How well do first-principles methods describe Na3Mn2SbO6 (C2/m)?

### Volume
| source | value | notes |
|---|---|---|
| PBE+U | 12.21 Å³/atom | calculated |
| r2SCAN meta-GGA | 11.63 Å³/atom | calculated |
| DFT (PBEsol) | 11.64 Å³/atom | calculated |
| DFT (PBE) | 12.09 Å³/atom | calculated |
| r2SCAN+U | 11.7 Å³/atom | calculated |
| SevenNet-0 (machine-learned potential) | 12.23 Å³/atom | calculated |
| HSE06 hybrid DFT | 11.76 Å³/atom | calculated |
| experiment | 11.72 Å³/atom | 298 K, diffraction |